CdTe (cadmium telluride) in Cmc21 by DFT (PBEsol) => mean atomic volume 34.2 Å3/atom [lab value: CdTe (F-43m): volume 34.01 Å³/atom (diffraction)]
HfPdSi in F-43m by DFT (PBEsol) => lowest zone-centre optic mode frequency (negative when imaginary) 200.1 cm⁻¹, ε_∞ (isotropic average) 17.51, average κ_L at 300 K 41.40 W/(m·K), average lattice thermal conductivity of the isotopically pure crystal at 300 K 42.54 W/(m·K), static refractive index n(0) averaged over directions 4.184, n_e − n_o 0.000
ordered Ba0.25Sr0.75F2 in Pm-3m by GLLB-SC => hole effective mass (harmonic mean over directions) 2.775 m_e
Mg3Sb2 in P-3m1, at 4 GPa by DFT (PBE) (remark: doubtful: the gap is so narrow that the bands may be crossed or inverted) => computed energy gap 0.10 eV [lab value: Mg3Sb2 (hexagonal, P-3m1) at ambient pressure: band gap 0.82 eV]
antifluorite Li2S in Fm-3m, +3% biaxial strain in the (110) plane, other dimensions held by DFT (PBEsol) => lowest zone-centre optic mode frequency (negative when imaginary) 283.9 cm⁻¹
ZnO (zinc oxide) in F-43m, at 15 GPa by DFT (PBEsol) => computed energy gap 0.73 eV [lab value: ZnO (zinc blende, F-43m) at ambient pressure: band gap 3.27 eV]
anatase titanium dioxide in I41/amd by DFT (PBEsol) => CBM effective mass 0.56 m_e [lab value: electron mass 1 m_e (anatase, single crystal)]
Be (beryllium) in P63/mmc, at 5 GPa by DFT (PBEsol) (remark: without LO-TO splitting) => highest Γ-point phonon frequency 731 cm⁻¹
hcp Hf in P63/mmc, +1% biaxial strain in the (0001) plane by DFT (PBEsol) => basal-plane resistivity scaling figure of merit (ρ_0λ) 14.27 10⁻¹⁶ Ω m², ρλ figure of merit for c-axis transport 11.66 10⁻¹⁶ Ω m², elastic strain energy 2.822 meV per atom, direction-averaged in-plane stress σ_ip (positive for tension) 2.086 GPa
ordered Mg0.5Zn0.5Se in R-3m, (0001) in-plane biaxial strain of +1% by DFT (PBEsol) => cell parameter a 3.831 Å, c 18.46 Å, D_calc 5.256 g/cm³, average nearest-neighbour interatomic distance 2.676 Å, distance from magnesium to the closest atom in its first coordination shell 2.732 Å, distance from Mg to its farthest first-shell neighbor 2.732 Å
B2 RuAl in Pm-3m, +1.6% biaxial strain in the (001) plane by SevenNet-0 (machine-learned potential) => lowest zone-centre optic mode frequency (negative when imaginary) 170.6 cm⁻¹
hexagonal close-packed zinc by DFT (PBEsol) => cell parameter a 2.584 Å, c 4.973 Å, D_calc 7.551 g/cm³, average nearest-neighbour interatomic distance 2.584 Å, distance from zinc to the closest atom in its first coordination shell 2.584 Å, distance from Zn to its farthest first-shell neighbor 2.900 Å [lab value: a = 2.665, c = 4.947 Å (hcp, 298 K), density 7.133 g/cm³ (at STP)]
AlN3Sc2 in P-3m1 by DFT (PBEsol) => mean atomic volume 10.2 Å3/atom
2H-silicon carbide, uniaxial [0001] strain of +1.2% by Vashishta (force field) => mean atomic volume 10.2 Å3/atom [lab value: unstrained SiC (P63mc): volume 10.34 Å³/atom (diffraction)]
zinc blende aluminum arsenide, (001) in-plane biaxial strain of -2.25% by r2SCAN meta-GGA => mean atomic volume 22.3 Å3/atom [lab value: unstrained AlAs (F-43m): volume 22.67 Å³/atom (diffraction)]
NbPd2 in Immm by PET-OMAD-S (machine-learned potential) => bulk modulus B_0 203 GPa